Calculated properties

Sr3Zr2O7 (space group I4/mmm) / optB88-vdW / theoretical minimum direct band gap 3.403 eV
O1-nickel(IV) oxide, (0001)-plane biaxial strain: -1.5% / hybrid DFT (HSE06) / theoretical minimum direct band gap 2.724 eV
Sc₂Ge₂S₅ (space group P3̄m1) / rev-vdW-DF2 / theoretical minimum direct band gap 0.944 eV
beta-cristobalite silicon(IV) oxide (space group I4̄2d), (001)-plane biaxial strain: +1.5% / HSE06@PBE / theoretical minimum direct band gap 7.454 eV; vs expt.: unstrained SiO2 (P42/mnm): optical gap = 8.75 eV (single crystal, 290 K, optical absorption threshold)
cadmium mercury zinc sulfide CdHgZn₂S₄ (space group P3m1), (0001)-plane biaxial strain: -1.2% / PBEsol0 / theoretical minimum direct band gap 2.156 eV
BAl₂N₃ (space group P3m1), at 3 GPa / WC / theoretical minimum direct band gap 3.962 eV
Ga₃P₂As (space group Cc), (001)-plane biaxial strain: -3% / DFT (PBEsol) / theoretical minimum direct band gap 1.436 eV
cubic rubidium tin triiodide / AM05 / theoretical minimum direct band gap 0.324 eV
indium gallium aluminum nitride In₂GaAl₂N₅ (space group R3m), (0001)-plane biaxial strain: +2.4% / DFT (PBEsol) / theoretical minimum direct band gap 0.736 eV
In₂GeSiO₇ (space group Cm), (010)-plane biaxial strain: +1.2% / PBE0@PBE / theoretical minimum direct band gap 4.630 eV
magnesium gallium oxide Mg₄Ga₂O₇ (space group P6₃/mmc) / DFT (PBEsol) / theoretical minimum direct band gap 2.717 eV
Al₇N₂P₃As₂ (space group Imm2) / DFT-LDA / theoretical minimum direct band gap 0.331 eV